Computed values

| Crystal | Symmetry | Case | Functional | Remark | Result | experiment |
|---|---|---|---|---|---|---|
| rhombohedral In₂O₃ | - | (0001) facet, 9.7-Å-thick slab | PBE0@PBE | - | ionization energy 8.10 eV | In2O3 (Ia-3): ionisation energy 8.15 eV |
| trigonal InGa₅N₆ | #156 | V_Ga⁰ (site 2 of 5), 36-atom host supercell, chemical potentials taken from the elemental phases | r2SCAN meta-GGA | - | formation energy 8.14 eV | - |
| Zn3CdSe4 | I-42m | - | MACE-MPA-0+D3(BJ) (machine-learned potential) | - | shear modulus (Hill average) 13.72 GPa; Young's modulus (Hill average) 34.98 GPa | - |
| hexagonal ordered GaTe₀.₅Se₀.₅ | #186 | two-dimensional structure, 1 layer thick | DFT-LDA | - | calculated smallest direct gap 1.149 eV | GaTe0.5Se0.5 (alloy, monoclinic, C2/m): band gap 1.8 eV (nanostructure, photoluminescence) |
| trigonal ordered CdSe₀.₅Te₀.₅ | #156 | (11-20) facet, 8.8-Å-thick slab | DFT-LDA | - | surface energy 0.31 J/m2 | - |
| L10 PtPd | - | Pt_Pd⁰, -0.75% biaxial strain in the (001) plane, 32-atom supercell | DFT (PBE) | - | mean outward shift of the defect site's first shell of neighbours -0.001 Å; largest shift of a host atom 0.014 Å | - |
| orthorhombic IrNiSi₂ | #26 | - | DFT (PBE) | without LO-TO splitting | highest zone-center phonon frequency 421 cm-1 | - |
| B2 TiOs | #221 | - | DFT (PBE) | doubtful | mean Fermi velocity 6.432 10⁵ m/s | - |
| orthorhombic CdHgZnTe₃ | #44 | (100) facet, 6.7-Å-thick slab | DFT-LDA | doubtful: it includes the strain energy of another functional's geometry | surface energy 0.34 J/m2 | - |
| FePtPd2Ni2 | C2 | - | EAM (force field) | - | lowest optical phonon at the zone centre (negative if imaginary) 83.96 cm⁻¹ | - |
| ordered In₀.₂₅Ga₀.₇₅S | - | two-dimensional structure | DFT (PBEsol) | - | formation energy -0.62 eV/atom | - |
| WMoN2 | P3m1 | neutral N vacancy (site 3 of 4), 32-atom cell, from the pure elements | DFT (PBE) | doubtful: it includes the strain energy of another functional's geometry | formation energy 0.99 eV | - |
| cubic CaH₂ | #225 | (110) facet, 5.7-Å-thick slab | HSE06 hybrid DFT | - | ionization energy 3.71 eV | - |
| ordered TaSe₁.₂₅S₀.₇₅ | - | two-dimensional structure | r2SCAN meta-GGA | - | calculated band gap 0.00 eV | - |
| HfTi2 | P-6m2 | (11-20) surface, 11.6 Å film | PET-OMAD-S (machine-learned potential) | - | surface energy 1.83 J/m2 | - |
| rock-salt YN | Fm-3m | - | DFT (PBEsol) | - | volume 14.3 Å³/atom | volume 14.65 Å³/atom (diffraction) |